First-principles data

| Compound | Space group | System | Method | Remark | Result | expt. |
|---|---|---|---|---|---|---|
| face-centered cubic Pd | - | - | DFT (PBE) | doubtful | density of states within about 0.4 eV of the Fermi level 1.673 states/eV per atom | - |
| In5Ga2AlP8 | Pm | - | r2SCAN meta-GGA | doubtful: it includes the strain energy of another functional's geometry | formation energy -0.44 eV per atom | - |
| ordered Sn₀.₂₅Si₀.₇₅ | Cm | - | DFT (PBEsol) | - | shear modulus (Hill average) 43.44 GPa; Young's modulus (Hill average) 108.9 GPa; Poisson's ratio (Hill average) 0.254; longitudinal speed of sound in a polycrystal 6.035 km/s; transverse speed of sound in a polycrystal 3.467 km/s; elastic Debye temperature 401.3 K | - |
| alpha-MoO3 | Pnma | - | GLLB-SC | - | mean electron effective mass 1.19 electron masses | - |
| bütschliite K₂CaC₂O₆ | - | Sr incorporated on the K sublattice, 25% Sr-doped | DFT-LDA | - | calculated widest gap near the Fermi level 2.282 eV; calculated gap between filled and empty levels 0.393 eV | - |
| rock-salt ZrN(0 0 1) surface | - | d_slab = 11.4 Å | DFT-LDA | - | density of states within about 0.2 eV of the Fermi level 0.343 states/eV per atom | - |
| ZrS₂(0 1 0) surface | P2₁/c | d_slab = 9.5 Å | PBE0@PBE | - | calculated smallest direct gap 2.779 eV | - |
| cubic PbF₂(1 1 1) surface | - | d_slab = 6.9 Å | HSE06@PBE | - | ionization potential 7.77 eV | - |
| ordered Sn₀.₂₅Si₀.₂₅Ge₀.₅ | R3m | neutral Ge self-interstitial, periodic cell with 28 atoms | DFT (PBEsol) | - | largest shift of a host atom 1.567 Å | - |
| PdTaNbS₆ | Cm | two-dimensional crystal, 2-layer stack | optB88-vdW | - | work function 5.73 eV | - |
| LiBO₂(0 1 0) surface | P2₁/c | d_slab = 10.9 Å | DFT (PBEsol) | - | electron affinity 1.14 eV | - |
| In₃GaTe₂Se₂ | P3m1 | Bi incorporated on the Te sublattice (site 1 of 2), substitution level 1/8 | DFT-LDA | doubtful: the moment doesn't fit the electron count, so bands are partly filled on this k-mesh | calculated gap between filled and empty levels 0.000 eV | - |
| Si5CGe4 | R3m | (11-20) surface, 3.8 Å film | DFT-LDA | doubtful: it includes the strain energy of another functional's geometry | surface energy 0.86 J/m² | - |
| ordered Nb₃Al₀.₅Ga₀.₅ | Pm3̄ | neutral Al-on-Nb antisite defect, 32-atom supercell, elemental reference states | r²SCAN+rVV10+SOC | doubtful: it includes the strain energy of another functional's geometry | formation energy -0.52 eV | - |
| ZrGeSi₂N₄O₂ | P1 | - | PBE0@PBE | - | calculated band gap 5.83 eV | - |
| cubic MgO₂ | - | neutral Li at an interstitial site, Mg-rich environment, 24 atoms per supercell | MACE-MPA-0 (machine-learned potential) | - | formation energy -0.59 eV | - |
| PtAu(112̄0) surface | P6̄m2 | d_slab = 12.5 Å | r2SCAN meta-GGA | - | calculated band gap 0.00 eV | bulk Au0.5Pt0.5 (alloy): band gap = 0 eV (metallic, no gap) |
| ordered Zn₀.₇₅Cd₀.₂₅O | P4̄3m | - | MACE-MPA-0+D3(BJ) (machine-learned potential) | - | shear modulus (Hill average) 30.90 GPa; Young's modulus (Hill average) 85.53 GPa; highest zone-centre vibration of the computed cell 501.7 cm⁻¹; energy of mixing from ZnO and CdO in the F-43m structure 16.69 meV/atom | - |
| beta-Mn₂V₂O₇(1 1 0) surface | - | d_slab = 5.1 Å | r2SCAN meta-GGA | - | electron affinity 4.90 eV | Mn2V2O7 (phase not stated): electron affinity = 3.9 eV (film, n-type, undoped, UPS and optical gap) |
| Mn₃S₂Se(0 1 0) surface | Immm | d_slab = 7.3 Å | DFT-LDA | - | mean distance to the nearest neighbour 2.321 Å; distance between the film's outermost nuclei 5.021 Å; shortest distance between two atoms 2.183 Å | - |
| PbCdS₂(1 0 0) surface | Pmn2₁ | d_slab = 7.7 Å | HSE06 hybrid DFT | - | ionization potential 5.69 eV | - |
| 2H-SnS₂ | P3̄m1 | - | revPBE+D3(BJ) | - | volume 21.5 Å³ per atom | - |
| GaAl7 | Cmmm | neutral Ga vacancy, 32-atom cell, Ga-rich | r2SCAN meta-GGA | doubtful: it includes the strain energy of another functional's geometry | formation energy 0.49 eV | - |
| osbornite (TiN) | - | - | PET-MAD-S 1.6 (machine-learned potential) | - | volume 9.5 Å³ per atom | volume = 9.49 Å³/atom (diffraction) |